When ScSnSe2I in I-4m2 (+1% uniaxial strain along [001]) is calculated with DFT (PBE), the strain energy Es is 0.549 meV per atom and the σ (uniaxial, tension positive) is 0.535 GPa.

As measured, Ni (Fm-3m) at ambient pressure has a volume of 10.94 Å³/atom (293 K, diffraction). When Ni (nickel) in Fd-3m, no. 227 (at 4.5 GPa) is calculated with MEAM (force field), the volume per atom is 11.6 Å^3/atom.

When VNbK₆Se₈ in R3, no. 146 is calculated with DFT (r2SCAN), the effective mass of electrons is 1.41 mₑ.

When tetragonal perovskite lead titanate is calculated with GW (G0W0@PBE), the calculated direct band gap is 3.946 eV.

We ran rSCAN on MnTe in Fm-3m (remark: not the ground state) and found that its net magnetic moment μ is 2.48 μ_B/atom.

In the lab, TaNO (P21/c) shows a = 4.968, b = 5.037, c = 5.185 Å (powder, on the paper's own axes). When beta-TaNO is calculated with DFT (PBE), the unit-cell edge length a is 5.008 Å, the lattice constant b is 5.066 Å, the length of lattice vector c is 5.226 Å, the crystallographic density Dx is 10.72 g/cm^3, the mean NN distance is 2.036 Å and the conventional unit-cell parameter β is 99.71 deg.

As measured, W (Im-3m) has a volume of 15.85 Å³/atom (diffraction). When W (tungsten) in Im-3m, no. 229 is calculated with DFT (PBE), the volume per atom is 16.1 Å^3/atom.

We ran DFT (PBE) on ordered Ge₁.₅Si₁.₅N₄ in R-3m, no. 166 (remark: doubtful: it includes the strain energy of another functional's geometry) and found that its heat of formation is -0.43 eV atom⁻¹.

We ran DFT (PBEsol) on Sr2HfRuO6 in I4/m (+2% biaxial strain in the (100) plane, other dimensions held) and found that its density of states within about 0.2 eV of the Fermi energy is 0.278 states/eV per atom, its spin polarisation near the Fermi level is -94.79 %, its highest spin moment of any atom is 1.387 Bohr magnetons, its strain energy Es is 12.38 meV per atom and its half-trace of the in-plane stress tensor (compression negative) is 7.812 GPa.

When a sheet of LaZrBr2 (+2.4% biaxial strain in its plane) is calculated with DFT (PBE) (remark: doubtful), the work function φ is 4.25 eV.

As measured, CdS (P63mc) has a C44 of 15.04 GPa (wurtzite), a Poisson's ratio of 0.38 (hexagonal, polycrystal, 293 K), a longitudinal speed of sound of 4500 m/s, or 4.5 km/s (hexagonal, point group 6mm, single crystal, extensional mode), a transverse speed of sound of 1.84 km/s (wurtzite) and a Debye temperature of 220 K (wurtzite). When wurtzite cadmium sulfide is calculated with PET-OMat-S (machine-learned potential), the second-order elastic constant C44 is 15.58 GPa, the Voigt-Reuss-Hill Poisson ratio ν_VRH is 0.352, the longitudinal sound velocity vl (polycrystalline) is 4.080 km/s, the polycrystalline transverse sound velocity is 1.951 km/s and the ΘD (elastic) is 220.0 K.

We ran DFT (PBE) on Hf₂SrBaO₆ in P4/mmm, no. 123 (remark: doubtful: it includes the strain energy of another functional's geometry) and found that its heat of formation is -3.42 eV atom⁻¹.

We ran PBE+D3(BJ) on TiS₂ (titanium disulfide) in P-3m1, no. 164 (+1.5% biaxial strain in the (0001) plane, other dimensions held) (remark: without LO-TO splitting) and found that its highest Γ-point phonon frequency is 368 cm-1.

When Al₂V₃N in P4₁32, no. 213 (+3% biaxial strain in the (001) plane, other dimensions held) is calculated with DFT (r2SCAN), the density of states within about 0.4 eV of the Fermi energy is 0.600 states/eV per atom, the strain energy Es is 30.42 meV per atom and the half-trace of the in-plane stress tensor (compression negative) is 12.88 GPa.

When calcite calcium carbonate in R-3c, no. 167 is calculated with DFT (PBE), the effective mass of electrons is 1.80 mₑ.

When ZnCuO₂ in P-4m2, no. 115 is calculated with SevenNet-l3i5 (machine-learned potential), the second-order elastic constant C44 is 32.00 GPa.

We ran DFT-LDA on In2SeS in P-6m2 (-1.5% uniaxial strain along [11-20]) and found that its effective mass of electrons is 0.08 mₑ.

We ran DFT (PBE) on β-germanium nitride in P6₃/m, no. 176 (-1% uniaxial strain along [0001]) and found that its effective mass of electrons is 0.24 mₑ.

We ran DFT (PBE) on SnRu₂Sr₃O₉ in Cmmm, no. 65 (+1.5% biaxial strain in the (001) plane) and found that its density of states within about 0.4 eV of the Fermi energy is 0.326 states/eV per atom, its spin polarisation near the Fermi level is -22.67 %, its highest spin moment of any atom is 1.427 Bohr magnetons and its half-trace of the in-plane stress tensor (compression negative) is 4.760 GPa.

We ran PBE+D3(BJ) on Al4Se3S in P3m1 and found that its crystallographic density Dx is 3.287 g/cm^3, its mean NN distance is 2.420 Å, its unit-cell edge length a is 3.687 Å, its length of lattice vector c is 16.18 Å and its mean distance d_avg of the 4 nearest atoms from the Al site is 2.456 Å.

We ran DFT-LDA on ordered NiGe₀.₅Si₀.₅ in Cm, no. 8 and found that its density of states within about 0.4 eV of the Fermi energy is 0.280 states/eV per atom.

We ran DFT (PBEsol) on ordered Nb₀.₅Ta₀.₅Mo in Fm-3m, no. 225 and found that its density of states within about 0.2 eV of the Fermi energy is 0.586 states/eV per atom and its mean carrier speed at the Fermi energy is 8.035 10⁵ m/s.

When ordered Ge₀.₂₅Si₀.₇₅ in Pmn2₁, no. 31 is calculated with DFT-LDA, the volume per atom is 20.3 Å^3/atom.

When TiSi₃O₈ in P-4m2, no. 115 (+1% uniaxial strain along [001]) is calculated with DFT (PBEsol) (remark: doubtful), the hole effective mass (harmonic mean over directions) is 1.538 mₑ.